DFT results

Task: estimate the r2SCAN+rVV10 result for GeSbTe$_{3}$ (P2$_{1}$/m, monoclinic).
Answer: lattice constant a 7.066 Å, lattice constant b 4.113 Å, lattice constant c 10.42 Å, density 6.333 g/cm³, mean distance to the nearest neighbour 2.874 Å and β of the conventional cell 90.84 °

Task: estimate the DFT-r2SCAN result for AlBNP (Pmc2$_{1}$, orthorhombic).
Answer: lattice constant a 3.224 Å, lattice constant b 5.713 Å, lattice constant c 5.020 Å, density 2.974 g/cm³, mean distance to the nearest neighbour 1.778 Å and shortest distance from P to its first shell of neighbours 2.021 Å

Task: estimate the DFT-r2SCAN result for Ba2Ga2TaNbO10 (P-1) (-1.2% biaxial strain in the (001) plane).
Answer: lattice constant a 5.762 Å, lattice constant b 5.865 Å, lattice constant c 7.544 Å, density 6.276 g/cm³, mean distance to the nearest neighbour 1.975 Å and shortest distance from Nb to its first shell of neighbours 1.960 Å

Task: estimate the DFT-HSE06 result for Ba$_{2}$RuInO$_{6}$ (Fm-3m, cubic) (remark: not the ground state).
Answer: lattice constant a 8.187 Å, density 7.099 g/cm³, mean distance to the nearest neighbour 2.156 Å, shortest distance from In to its first shell of neighbours 2.148 Å and longest distance from In to its first shell of neighbours 2.148 Å

Task: estimate the DFT-r2SCAN result for NiAgCu$_{2}$ (P2/m, monoclinic).
Answer: lattice constant a 4.465 Å, lattice constant b 2.664 Å, lattice constant c 4.490 Å, density 9.633 g/cm³, mean distance to the nearest neighbour 2.600 Å and β of the conventional cell 108.6 °

Q: What does DFT-r2SCAN give for SrCdCu4O6 (Pmm2) (+3.6% biaxial strain in the (001) plane)?
A: The lattice constant a is 4.106 Å, the lattice constant b is 11.13 Å, the lattice constant c is 3.398 Å, the density is 5.880 g/cm³, the mean distance to the nearest neighbour is 1.988 Å and the shortest distance from Cd to its first shell of neighbours is 2.267 Å.

Task: estimate the DFT-r2SCAN result for CsSrBiBr6 (P312) (+1.6% biaxial strain in the (11-20) plane).
Answer: lattice constant a 7.781 Å, lattice constant c 8.010 Å, density 3.658 g/cm³, mean distance to the nearest neighbour 2.988 Å, shortest distance from Sr to its first shell of neighbours 3.050 Å and longest distance from Sr to its first shell of neighbours 3.058 Å

Task: estimate the DFT-PBEsol result for BaPdSi$_{2}$Ge (Fmm2, orthorhombic).
Answer: lattice constant a 6.245 Å, lattice constant b 6.254 Å, lattice constant c 10.22 Å, density 6.199 g/cm³, mean distance to the nearest neighbour 2.652 Å and mean distance from Si to its 4 nearest neighbours 2.538 Å

Task: estimate the DFT-r2SCAN result for Li$_{7}$TaO$_{6}$ (R3, rhombohedral) (+1.2% biaxial strain in the (0001) plane).
Answer: lattice constant a 5.582 Å, lattice constant c 14.46 Å, density 4.157 g/cm³, mean distance to the nearest neighbour 1.935 Å, shortest distance from Ta to its first shell of neighbours 1.985 Å and longest distance from Ta to its first shell of neighbours 2.034 Å

Q: What does DFT-r2SCAN give for Ti6InGe (P-6m2)?
A: The lattice constant a is 5.781 Å, the lattice constant c is 4.684 Å, the density is 5.815 g/cm³ and the mean distance to the nearest neighbour is 2.853 Å.

Task: estimate the DFT-r2SCAN result for AgGa$_{2}$AsSe$_{2}$ (I-4m2, tetragonal).
Answer: lattice constant a 3.985 Å, lattice constant c 18.30 Å, density 5.488 g/cm³ and mean distance to the nearest neighbour 2.478 Å

Task: estimate the DFT-r2SCAN result for Na$_{3}$Tl$_{2}$Br$_{5}$ (C2/m, monoclinic).
Answer: lattice constant a 15.68 Å, lattice constant b 4.368 Å, lattice constant c 11.21 Å, density 4.667 g/cm³, mean distance to the nearest neighbour 2.975 Å and β of the conventional cell 125.6 °

Q: What does DFT-PBEsol give for RbCeS$_{2}$ (R-3m, rhombohedral)?
A: The lattice constant a is 4.170 Å, the lattice constant c is 22.68 Å, the density is 4.226 g/cm³, the mean distance to the nearest neighbour is 2.954 Å, the shortest distance from Rb to its first shell of neighbours is 3.322 Å and the longest distance from Rb to its first shell of neighbours is 3.322 Å.
In the lab, RbCeS2 (R-3m) shows a = 4.249, c = 22.851 Å.

Q: What does DFT-r2SCAN give for Ca$_{2}$AuBi (Fm-3m, cubic)?
A: The lattice constant a is 7.585 Å, the density is 7.400 g/cm³ and the mean distance to the nearest neighbour is 3.284 Å.

Task: estimate the DFT-r2SCAN result for PdNi$_{2}$ (Fmmm, orthorhombic).
Answer: lattice constant a 3.744 Å, lattice constant b 3.738 Å, lattice constant c 10.40 Å, density 10.22 g/cm³, mean distance to the nearest neighbour 2.479 Å and mean distance from Pd to its 12 nearest neighbours 2.632 Å

Task: estimate the r2SCAN+D3(BJ) result for NOClF4 (I4cm) (at 1.5 GPa).
Answer: lattice constant a 5.990 Å, lattice constant c 10.28 Å, density 2.548 g/cm³, mean distance to the nearest neighbour 1.591 Å, shortest distance from Cl to its first shell of neighbours 1.735 Å and longest distance from Cl to its first shell of neighbours 1.888 Å